At the PBEsol level, tetragonal Bi<sub>2</sub>SnIn<sub>9</sub> in P4/mmm, tetragonal shows a density of states within about 0.4 eV of the Fermi level of 0.503 states/eV per atom.
At the rev-vdW-DF2 level, trigonal Ti<sub>2</sub>Zr<sub>3</sub>S<sub>7</sub>Se<sub>3</sub> in P3m1, trigonal shows a volume of 21.9 Å³ per atom.
At the HSE06 level, tetragonal Sn<sub>3</sub>AgAu<sub>4</sub>Sr<sub>2</sub> in P-4m2, tetragonal (+2% biaxial strain in the (001) plane, other dimensions held) shows a calculated band gap of 0.00 eV.
At the PET-OMat-S (machine-learned potential) level, hexagonal PtTiSi in P6<sub>3</sub>mc, hexagonal shows a volume of 15.6 Å³ per atom.
At the PBEsol level, tetragonal TaTl<sub>2</sub>RbSe<sub>4</sub> in I-42m, tetragonal shows a volume of 31.3 Å³ per atom.
According to PBEsol, monoclinic InB<sub>3</sub>N<sub>4</sub> in Cm, monoclinic has a volume of 10.2 Å³ per atom.
At the PBEsol level, cubic YCa<sub>2</sub>SbO<sub>6</sub> in Fm-3m, cubic shows a formation energy of -2.63 eV per atom.
According to HSE06, monoclinic CaSr<sub>2</sub>Ba<sub>3</sub>O<sub>6</sub> in C2, monoclinic has a calculated band gap of 3.95 eV.
At the PET-MAD-S 1.6 (machine-learned potential) level, monoclinic Bi<sub>4</sub>Ag<sub>2</sub>Ba<sub>3</sub> in C2/m, monoclinic (remark: without LO-TO splitting) shows a highest zone-center phonon frequency of 124 cm⁻¹.
According to rVV10, triclinic C<sub>7</sub>H<sub>5</sub>NS<sub>5</sub> in P-1, triclinic has a volume of 13.7 Å³ per atom.
At the r2SCAN level, Pb3CdBi in P2_1/m shows a density of states within about 0.2 eV of the Fermi level of 0.432 states/eV per atom.
According to HSE06, tetragonal In<sub>8</sub>La<sub>2</sub>SrBa<sub>5</sub> in I4/mmm, tetragonal (+2% biaxial strain in the (100) plane, other dimensions held) has a density of states within about 0.4 eV of the Fermi level of 0.552 states/eV per atom, an energy relative to the unstrained cell of 6.628 meV/atom and a mean in-plane stress, positive in tension of 1.390 GPa.
At the SOGGA level, orthorhombic CuCoRuTa in Pmmm, orthorhombic shows a formation energy of -0.14 eV per atom.
According to PET-OMat-S (machine-learned potential), ErRu2GaC in Cmcm has a formation energy of -0.39 eV per atom.
At the SevenNet-l3i5 (machine-learned potential) level, tetragonal Y<sub>2</sub>SrH<sub>8</sub> in P4/mmm, tetragonal shows a volume of 14.6 Å³ per atom.
Experimentally, GaCuS2 (I-42d) has a volume of 18.75 Å³/atom (diffraction). At the SevenNet-0 (machine-learned potential) level, CuAu-ordered GaCuS<sub>2</sub> in P-4m2, tetragonal shows a volume of 19.1 Å³ per atom.
At the AM05 level, La2Pt4GaAl3 in P-4m2 shows a formation energy of -1.03 eV per atom.
According to r2SCAN, a sheet of Ga2Sb2STe5 (remark: doubtful) has an ionization potential of 4.74 eV.
According to PBEsol+D3, rhombohedral Li<sub>3</sub>Na<sub>2</sub>RbP<sub>2</sub> in R-3m, rhombohedral has a calculated smallest direct gap of 1.232 eV.
At the PET-OMat-S (machine-learned potential) level, hexagonal H<sub>4</sub>MnNBr<sub>3</sub> in P6<sub>3</sub>, hexagonal (remark: not the ground state) shows a shear modulus (Hill average) of 5.77 GPa, a Young's modulus (Hill average) of 14.43 GPa, an elastic constant C11 of 26.56 GPa, an elastic constant C12 of 12.18 GPa, an elastic constant C13 of -3.95 GPa and an elastic constant C33 of 27.32 GPa.
According to r2SCAN, trigonal Cu<sub>7</sub>Si<sub>2</sub> in P-3m1, trigonal has a volume of 11.7 Å³ per atom.
At the r2SCAN level, trigonal Ti<sub>3</sub>Sr<sub>2</sub>BaO<sub>9</sub> in P-3m1, trigonal (+1.6% uniaxial strain along [11-20]) (remark: doubtful: the result may have an error that comes from the set-up or the analysis) shows a mean electron effective mass of 0.62 electron masses.
According to MACE-MPA-0 (machine-learned potential), monoclinic Ga<sub>4</sub>BAs<sub>3</sub>Sb<sub>2</sub> in Cm, monoclinic has a formation energy of -0.11 eV per atom.
According to MACE-MPA-0 (machine-learned potential), trigonal Al<sub>2</sub>Cr<sub>6</sub>O in P-3m1, trigonal (remark: doubtful: it relaxed to a cell whose proportions differ from the given one's by over 8%) has a shear modulus (Hill average) of 39.21 GPa, a Young's modulus (Hill average) of 100.5 GPa, an elastic constant C11 of 97.17 GPa, an elastic constant C12 of 58.02 GPa, an elastic constant C13 of 57.65 GPa and an elastic constant C33 of 171.6 GPa.
At the PBEsol level, tetragonal Pb<sub>2</sub>HfBaO<sub>6</sub> in P4mm, tetragonal shows a calculated smallest direct gap of 1.377 eV.
At the r2SCAN level, orthorhombic Ca<sub>4</sub>K<sub>4</sub>AsP<sub>3</sub> in Pmm2, orthorhombic shows a volume of 31.9 Å³ per atom.
According to r2SCAN+D3(BJ), anti-rutile Ti<sub>2</sub>N (-3% uniaxial strain along [001]) has a density of states within about 0.2 eV of the Fermi level of 0.436 states/eV per atom, an energy relative to the unstrained cell of 15.70 meV/atom and a uniaxial stress, positive in tension of -14.14 GPa.
According to r2SCAN, rhombohedral CaSbO<sub>3</sub> in R-3, rhombohedral (+1.5% shear strain between [11-20] and [0001]) has a median energy of the optical transitions of 6.509 eV, an energy relative to the unstrained cell of 0.536 meV/atom and a shear stress of 0.830 GPa.
According to LDA, hexagonal Ag<sub>3</sub>Nb<sub>4</sub> in P6/mmm, hexagonal (on the lattice of Nb4Cu3) has a density of states within about 0.2 eV of the Fermi level of 0.826 states/eV per atom.
At the r2SCAN level, TaWO5 in C2/c shows a density of states within about 0.4 eV of the Fermi level of 0.374 states/eV per atom.
According to r2SCAN0, monoclinic C<sub>22</sub>H<sub>18</sub>B<sub>2</sub> in P2<sub>1</sub>/c, monoclinic (at 8 GPa) has a calculated smallest direct gap of 3.336 eV.
At the PBEsol level, monoclinic HgBH<sub>5</sub> in C2/c, monoclinic (remark: doubtful: two programs disagree under PBEsol) shows a calculated band gap of 0.31 eV.